Simulation summary

compound  symmetry  case  method  remark  result  measured
rhombohedral Sb  -  +2% biaxial strain in the (0001) plane  GGA-PBEsol  without LO-TO splitting  top zone-centre optical mode 130 1/cm  unstrained Sb (rhombohedral beta-phase (grey arsenic type), R-3m): highest zone-centre phonon 149.2 cm⁻¹ (Raman spectroscopy)
trigonal Ge2BiGaTe5  P3m1  P3m1 order with 40% unlike pairs  rev-vdW-DF2  -  volume 29.2 Å3/atom  -
monoclinic PbGeSiN4  Pm  on the lattice of SnGeSiN4  GGA-PBEsol  doubtful  hole effective mass m_h* harmonically averaged over directions 1.438 m_0  -
B1 BaTe  -  -  GGA-PBEsol  -  calculated smallest valence-to-conduction band gap at the same k-point 1.790 eV  -